Simulation summary

GeBi$_{2}$SeTe$_{3}$ in #44 / PET-OMat-S (machine-learned potential) / energy of formation: -0.11 eV per atom
BiFeV in #216 / AM05 / energy of formation: 0.19 eV per atom
CuS$_{2}$ in #194 / PBE+D3(BJ) / energy of formation: 0.05 eV per atom
WMoSe$_{2}$Te$_{2}$ in #187 / rev-vdW-DF2 / energy of formation: -0.34 eV per atom
Al$_{3}$PAsSb in #156 / PBE / energy of formation: -0.37 eV per atom
Co$_{7}$Mo$_{3}$Nb$_{2}$W in #160 / SevenNet-l3i5 (machine-learned potential) / energy of formation: -0.13 eV per atom
ZrNbSiN in R3m / PBE / energy of formation: -0.86 eV per atom
SnO$_{2}$ in #180 / r²SCAN / energy of formation: -1.36 eV per atom [experimental value: SnO2 (rutile, P42/mnm): formation enthalpy = -138.8 kcal/mol]
Mg2ZrSnO6 in Fm-3m / PBE / energy of formation: -2.00 eV per atom
TiHfO4 in Cmmm / PBEsol / energy of formation: -3.36 eV per atom [experimental value: TiHfO4 (orthorhombic alpha-PbO2 type, disordered, Pbcn): formation enthalpy = -2034 kJ/mol (powder, 298 K, oxide-melt solution calorimetry with tabulated oxide enthalpies)]
NbTiN$_{2}$ in #156 / PBE (remark: doubtful: it includes the strain energy of another functional's geometry) / energy of formation: -1.04 eV per atom
Sn$_{2}$Ag$_{3}$Au$_{3}$ in #25 / LDA / energy of formation: -0.07 eV per atom
Sn$_{2}$Cu$_{3}$Au$_{3}$ in #187 / revPBE+SOC (remark: doubtful: it includes the strain energy of another functional's geometry) / energy of formation: 0.03 eV per atom
NbTaLu$_{2}$O$_{8}$ in #3 / PBEsol / energy of formation: -3.28 eV per atom
ordered In$_{1.5}$Al$_{0.5}$O$_{3}$ in #8 / PBE / energy of formation: -1.83 eV per atom
Na2Mn6AgO12 in P-3 / PBE+U / energy of formation: -1.81 eV per atom